DFT results

compound  symmetry  case  theory  calculated bandgap [eV]  experimental value
Cs2HfCl6  Fm-3m  +3% biaxial strain in the (110) plane  DFT-PBEsol  4.11  unstrained Cs2HfCl6 (Fm-3m): optical gap 5.6 eV (powder, photoluminescence excitation maximum of the intrinsic 375 nm emission)